Simulation summary

- NbRuAu (Cmcm), neutral gold monovacancy (V_Au), 36-atom host supercell, chemical potentials taken from the elemental phases: r2SCAN+D3(BJ)-ATM (remark: doubtful: it includes the strain energy of another functional's geometry) energy of formation 1.0 eV
- Sc3Ga2N5 (Immm), (010) facet, 4.4 Å slab: HSE06 hybrid DFT calculated minimum vertical band gap 2.375 eV
- Cu2O (Cmcm), (100) facet, 3.7 Å slab: DFT (PBEsol) IP 5.4 eV [observed: Cu2O (Pn-3m): ionisation energy = 5.15 eV (photoemission threshold)]
- W2SeTe3 (Cm), isolated sheet, 3 layers thick: rVV10 cleavage energy Ecl 0.5 J/m^2
- LaGaAl3 (I4mm): PET-OMAD-S (machine-learned potential) (remark: without LO-TO splitting) ω_max(Γ) 350 cm⁻¹
- Cs6Pt3CP5 (P1), pair in the close arrangement: r2SCAN meta-GGA unit cell dimension a 9.314 Å, cell parameter along the b axis 10.24 Å, c-axis length 10.28 Å, minimum distance between the two carbon atoms 1.276 Å
- orthorhombic perovskite CaVO3: r2SCAN meta-GGA unit cell dimension a 5.316 Å, cell parameter along the b axis 7.524 Å, c-axis length 5.283 Å [observed: b = 7.543 Å (orthorhombic GdFeO3-type perovskite, four-axes X-ray diffraction, on the paper's own axes)]
- MgTi (P4/nmm), (101) facet, 13.7 Å slab: DFT-LDA density of states N(E) averaged over approximately EF ± 0.2 eV 0.796 states/eV per atom